Compound  Space group  System  Method  Remark  Result  experiment
ZrHfO₄  P2/c, no. 13  -  r²SCAN  -  lowest zone-center optical phonon frequency (negative if imaginary) 113.0 cm^-1  -
Nb3C2  P63/mmc  on the lattice of Zr3C2  optB88-vdW  -  DOS near EF (about ±0.2 eV) 0.956 states/eV per atom  -
Pb₂HfTiO₆  Pmm2, no. 25  +1.6% biaxial strain parallel to (001)  GGA-PBE  -  longest center-to-vertex distance in the Pb coordination polyhedron 2.972 Å; lattice strain Δd/d0 of the (001) planes -2.162 %  -
CdZnO₂  P4̄m2, no. 115  uniaxial strain ε = -1.5% along [100]  GGA-PBE  -  length of lattice vector c 5.024 Å; volumetric mass density 6.040 g/cm3; average nearest-neighbor distance 2.062 Å; shortest bond length from Cd to its first coordination sphere 2.215 Å; longest center-to-vertex distance in the Cd coordination polyhedron 2.216 Å; average lateral strain 0.543 %  -
molybdenum(IV) oxide  Fd3̄m, no. 227  constrained to the MnO₂ lattice  GGA-PBEsol  -  Poisson's ratio from the Hill-averaged bulk and shear moduli 0.372; longitudinal sound velocity vl (polycrystalline) 5.371 km s⁻¹; polycrystalline transverse sound velocity 2.422 km s⁻¹; ΘD (elastic) 368.5 K  -
cadmium aluminum oxide  Fd3̄m, no. 227  constrained to the CdGa₂O₄ lattice  GGA-PBEsol  -  effective mass of electrons 0.26 m_e  -
Y₂ScInN₄  R3̄m, no. 166  +3% biaxial strain parallel to (101̄0)  GGA-PBE  -  hole effective mass (harmonic mean over directions) 0.437 m_e; strain energy 23.30 meV atom⁻¹; mean in-plane stress (negative in compression) 8.734 GPa  -
CoPd  Cmmm  +2% uniaxial strain along [001], other dimensions held  EAM (force field)  -  strain energy 3.736 meV atom⁻¹; applied uniaxial stress (σ > 0 for tension) 4.511 GPa  -
WMoO6  -  sheet, +1.2% biaxial strain in its plane  GGA-PBE  doubtful  WF 7.87 eV  -
In₃GaSe₄  I4̄2m, no. 121  (001)-plane biaxial strain: +1%, cell clamped out of plane  LDA  -  average nearest-neighbor distance 2.646 Å; shortest bond length from In to its first coordination sphere 2.591 Å; longest center-to-vertex distance in the In coordination polyhedron 3.397 Å  -
Cs₂LiAsBr₆  P4/mmm, no. 123  -  PET-MAD-S 1.6 (machine-learned potential)  -  formation energy -1.47 eV atom⁻¹  -
Sc₃Ga₂N₅  I4/mmm, no. 139  -  r²SCAN  -  theoretical band gap 0.84 eV  -
CdHgZnTe₃  P3m1, no. 156  -  PET-OMat-S (machine-learned potential)  -  c44 13.61 GPa; Poisson's ratio from the Hill-averaged bulk and shear moduli 0.314; longitudinal sound velocity vl (polycrystalline) 3.019 km s⁻¹; polycrystalline transverse sound velocity 1.571 km s⁻¹; ΘD (elastic) 161.2 K  -
GaAlN₂  P3m1, no. 156  -0.5% biaxial strain parallel to (0001)  GGA-PBE  -  lattice strain Δd/d0 of the (0001) planes 0.237 %  -
Cd₇SSe₂Te₄  Cm, no. 8  +1.6% biaxial strain parallel to (001)  GGA-PBE  -  longest center-to-vertex distance in the S coordination polyhedron 2.665 Å; lattice strain Δd/d0 of the (001) planes -2.128 %  -
Sc₃GaO₆  R3, no. 146  -1.5% biaxial strain parallel to (112̄0)  GGA-PBEsol  -  strain energy 4.898 meV atom⁻¹; mean in-plane stress (negative in compression) -4.503 GPa  -
Cs3HoBr6  Fm-3m  at 1.5 GPa  GGA-PBEsol  -  largest atomic spin magnetic moment 3.761 μB  -
RhPd  P4/mmm, no. 123  uniaxial strain ε = -1.2% along [110]  MACE-MPA-0 (machine-learned potential)  -  V/N 14.7 Å^3/atom  -
NiSnBi₂O₈  C2/m, no. 12  -  GGA-PBE  -  DOS near EF (about ±0.4 eV) 0.418 states/eV per atom  -
V₆SiAs  Pm3̄, no. 200  uniaxial strain ε = -1.5% along [001]  GGA-PBE  -  theoretical band gap 0.00 eV  -
Cs₂LiInCl₆  R3̄m, no. 166  +1.6% biaxial strain parallel to (0001)  PET-OMAD-S+D3(BJ) (machine-learned potential)  -  V/N 26.4 Å^3/atom  unstrained Cs2LiInCl6 (R-3m): volume = 28.02 Å³/atom (diffraction)
La₂CrO₆  I4̄2m, no. 121  -  PET-OMAD-S (machine-learned potential)  -  V/N 16.1 Å^3/atom  La2CrO6 (C2/c): volume = 14.26 Å³/atom (diffraction)
YScN₂  P3m1, no. 156  uniaxial strain ε = +3% along [0001]  GGA-PBE  -  V/N 13.4 Å^3/atom  -
VReS₄  P3̄m1, no. 164  +1.5% biaxial strain parallel to (0001)  PBE+D3(BJ)  -  lattice parameter a 3.180 Å; length of lattice vector c 22.95 Å; volumetric mass density 6.035 g/cm3; average nearest-neighbor distance 2.370 Å; shortest bond length from Re to its first coordination sphere 2.389 Å; longest center-to-vertex distance in the Re coordination polyhedron 2.405 Å  -
SnPtS2Se2  P3m1  -  PBE0@PBE  -  theoretical band gap 1.24 eV  -
beta-trisilicon tetranitride  -  +2.4% strain along [11̄00], no Poisson relaxation  GGA-PBEsol  -  average nearest-neighbor distance 1.749 Å; shortest bond length from Si to its first coordination sphere 1.748 Å; longest center-to-vertex distance in the Si coordination polyhedron 1.763 Å  -
Ge₂Si₃  R3m, no. 160  +2.4% biaxial strain parallel to (0001)  GGA-PBE  -  lattice parameter a 4.036 Å; length of lattice vector c 47.87 Å; volumetric mass density 3.386 g/cm3; average nearest-neighbor distance 2.413 Å; shortest bond length from Ge to its first coordination sphere 2.422 Å; longest center-to-vertex distance in the Ge coordination polyhedron 2.490 Å  -
K4PtNiH4  P4/mmm  -  GGA-PBEsol  -  V/N 19.4 Å^3/atom  -
HfCoIr₂Si₄  Pm, no. 6  (001)-plane biaxial strain: +3%, cell clamped out of plane  GGA-PBE  -  DOS near EF (about ±0.2 eV) 0.347 states/eV per atom  -
Co₂Al₁₃Sn  Amm2, no. 38  -  GGA-PBE  -  lattice parameter a 9.530 Å; b-axis lattice constant 5.653 Å; length of lattice vector c 9.591 Å; volumetric mass density 3.775 g/cm3; average nearest-neighbor distance 2.628 Å  -
PbHgSe2  -  sheet, +1.5% biaxial strain in its plane  GGA-PBEsol  -  lowest zone-center optical phonon frequency (negative if imaginary) 10.51 cm^-1  -
MnFeSb  P4/nmm, no. 129  -  r²SCAN  -  magnetic moment per atom 0.00 μ_B/atom  -